Computed values

NbAg₂Cu [P4/mmm]
functional: SOGGA
largest atomic spin magnetic moment: 0.000 μB

MgZnHgO₃ [P2/m], +1% uniaxial strain along [001]
functional: r2SCAN
calculated min. direct gap: 1.400 eV

SrMgAsH [P3m1]
functional: r2SCAN
mean atomic volume: 20.3 Å³ per atom

YAlO₃ [R3̄c], -1.2% biaxial strain in the (0001) plane
functional: PBEsol
mean atomic volume: 9.9 Å³ per atom
expt.: unstrained YAlO3 (P63/mmc): volume 12.34 Å³/atom (diffraction)